Calculated properties

compound	symmetry	case	functional	remark	result	measured
Mg2ZnBN3	P6_3/mmc	-	AMSET without the carriers' screening of phonons (r²SCAN's bands fitted to HSE06's, with spin-orbit coupling)	-	share of polar phonons in the pure crystal's scattering of electrons at 900 K 99 %; ratio of the best axis's peak power factor with electrons at 900 K by AMSET to the worst axis's at that doping 1.8; peak power factor with electrons at 900 K by AMSET along the best axis 4.1 μW/(cm K²); conductivity with 10¹⁹ electrons per cm³ at 900 K by AMSET 34 S/cm; mobility with 10¹⁹ electrons per cm³ at 900 K by AMSET 21 cm²/(V s)	-
In2AsP	P-4m2	-	hybrid DFT (HSE06)	without LO-TO splitting	top optical phonon 302 cm⁻¹	-
intermetallic Ni5Ru2 (51-1)	C2/c	-	DFT (r2SCAN)	-	work function 4.87 eV	-
tin monosulfide (SnS)	Pnma	temperature: 300	Boltzmann equation in PET-OMAD, on a structure that the potential relaxed and DFT didn't	-	mean lattice thermal conductivity at 300 K by the Boltzmann equation in a learned potential 1.75 W/(m K); lattice thermal conductivity in its best direction at 300 K by the Boltzmann equation in a learned potential 2.35 W/(m K); lattice thermal conductivity in its worst direction at 300 K by the Boltzmann equation in a learned potential 1.068 W/(m K); ratio of the best direction's lattice thermal conductivity to the worst's at 300 K by the Boltzmann equation in a learned potential 2.20; mean lattice thermal conductivity with one isotope of each element at 300 K by the Boltzmann equation in a learned potential 1.77 W/(m K); mean width of the phonons, as a share of their frequency, at 300 K by the Boltzmann equation in a learned potential 4.22 %	thermal conductivity = 2.42 W/(m K) (single crystal, 300 K, light flash and DSC)
CrB-type scandium monosilicide	Cmcm	-	DFT (r2SCAN)	-	net moment 0.00 μB per atom	-
BaCu(AsO4)F	P2_12_12_1	-	r²SCAN+U	-	shear modulus 33 GPa; Young's modulus 87 GPa	-
magnesium cadmium sulfide MgCd3S4	P-43m	temperature: 300	DFT (r2SCAN)	-	lattice thermal conductivity in its best direction at 300 K by the Boltzmann equation in r2SCAN 8.94 W/(m K); mean lattice thermal conductivity with one isotope of each element at 300 K by the Boltzmann equation in r2SCAN 9.26 W/(m K); share of the heat-carrying phonons' scattering that is by four-phonon collisions at 300 K by the Boltzmann equation in r2SCAN 23.7 %; free path beyond which half of the heat is carried at 300 K by the Boltzmann equation in r2SCAN 170.0 nm; lattice thermal conductivity along a at 300 K by the Boltzmann equation in r2SCAN 8.94 W/(m K); lattice thermal conductivity along b at 300 K by the Boltzmann equation in r2SCAN 8.94 W/(m K)	-
copper mercury oxide Cu2HgO4	C2/m	-	DFT (r2SCAN)	-	theoretical least direct gap 0.85 eV	-
intermetallic LaPd2Ga	Pnma	-	DFT (r2SCAN)	-	volume 19.9 Å³ per atom	-
manganese aluminum silicide MnAlSi	I4mm	-	DFT (r2SCAN)	-	lattice thermal conductivity in its best direction at 300 K by the Boltzmann equation in r2SCAN 37.36 W/(m K)	-
Ag3SbO4 (001)	P4_122	-	DFT (r2SCAN)	-	surface energy 0.72 J/m²	-
thallium dysprosium chloride TlDyCl4	C2/c	-	r²SCAN+rVV10	-	highest vibration at Γ, without the longitudinal shift 283 cm⁻¹; scattering efficiency of the strongest Raman line between 120 and 400 cm⁻¹ 98.4 10⁻⁹ per cm and steradian; share of the strongest Raman line between 120 and 400 cm⁻¹ in the spectrum's area 17 %; scattering efficiency of all the Raman lines between 120 and 400 cm⁻¹, longitudinal ones aside 298.9 10⁻⁹ per cm and steradian	-